Task: estimate the SevenNet-0 (machine-learned potential) result for Sr2TiNbO6 (space group P4/mmm, tetragonal) (remark: without LO-TO splitting).
Answer: highest zone-center phonon frequency 582 cm⁻¹

Task: estimate the PET-MAD-S 1.6 (machine-learned potential) result for Ti2SiGe (space group C2/m, monoclinic) (remark: without LO-TO splitting).
Answer: highest zone-center phonon frequency 348 cm⁻¹

Task: estimate the DFT (PBEsol) result for delta-WN (space group P-6m2) (-2.25% biaxial strain in the (0001) plane, other dimensions held) (remark: without LO-TO splitting).
Answer: highest zone-center phonon frequency 543 cm⁻¹

Q: What does DFT (PBEsol) give for NiAl2 (space group P-3m1, trigonal) (-0.8% uniaxial strain along [0001]) (remark: without LO-TO splitting)?
A: The highest zone-center phonon frequency is 369 cm⁻¹.

Task: estimate the SevenNet-0 (machine-learned potential) result for K2Au2I3Br3 (space group Fmm2, orthorhombic) (remark: without LO-TO splitting).
Answer: highest zone-center phonon frequency 200 cm⁻¹

Q: What does SevenNet-l3i5 (machine-learned potential) give for zinc-blende ZnS (remark: without LO-TO splitting)?
A: The highest zone-center phonon frequency is 249 cm⁻¹.
As measured, it has a highest zone-centre phonon of 277.5 cm⁻¹ (16 K, Raman scattering).

Q: What does GFN1-xTB (tight binding) give for Ti3CN2 (space group Immm, orthorhombic) (remark: without LO-TO splitting)?
A: The highest zone-center phonon frequency is 538 cm⁻¹.

Task: estimate the SevenNet-0 (machine-learned potential) result for Pb2HfTiO6 (space group P4/mmm, tetragonal) (remark: without LO-TO splitting).
Answer: highest zone-center phonon frequency 715 cm⁻¹

Q: What does MACE-MPA-0 (machine-learned potential) give for MoNiSi (space group F-43m) (remark: without LO-TO splitting)?
A: The highest zone-center phonon frequency is 242 cm⁻¹.

Task: estimate the SevenNet-l3i5 (machine-learned potential) result for Cd2PbSSe2 (space group I-4m2) (remark: without LO-TO splitting).
Answer: highest zone-center phonon frequency 226 cm⁻¹

Task: estimate the optB88-vdW result for RbKAu2 (space group Fm-3m, cubic) (at 4 GPa) (remark: without LO-TO splitting).
Answer: highest zone-center phonon frequency 158 cm⁻¹

Task: estimate the GFN1-xTB (tight binding) result for cubic InAs (space group F-43m, cubic) (+2.25% shear strain between [001] and [110]) (remark: without LO-TO splitting).
Answer: highest zone-center phonon frequency 229 cm⁻¹
Experimentally, unstrained InAs (F-43m) has a highest zone-centre phonon of 217 cm⁻¹ (at room temperature, by Raman scattering).